intermetallic RhCu2Al3 (Fmm2) by PBEsol -> average volume per atom 13.8 Å3/atom
indium silver oxide (InAg3O2) (Cmme) by PBEsol -> average volume per atom 18.0 Å3/atom
cadmium zinc oxide (CdZnO2) (Pmc2_1), (010)-plane biaxial strain: +0.75% by PBE+D3(BJ) -> average volume per atom 14.3 Å3/atom
tungsten molybdenum sulfide (WMoS4) (Pm), (001)-plane biaxial strain: +0.75% by GFN1-xTB (tight binding) -> average volume per atom 17.4 Å3/atom
L12 Ni3Pt (Pm-3m), +1.5% biaxial strain in the (001) plane by PBE -> average volume per atom 12.3 Å3/atom
In4Se3S (P-6m2) by PET-OMAD-S+D3(BJ) (machine-learned potential) -> average volume per atom 26.6 Å3/atom
hexagonal lanthanum(III) oxide by PBE+D3(BJ) -> average volume per atom 16.4 Å3/atom; vs experimental value: La2O3 (Ia-3): volume = 18.62 Å³/atom (diffraction)
ruthenium tungsten chromium nitride (RuWCrN3) (P3m1) by r2SCAN (remark: doubtful: the cells may be in different spin or electronic states, so their differences needn't come from the stated change) -> average volume per atom 9.6 Å3/atom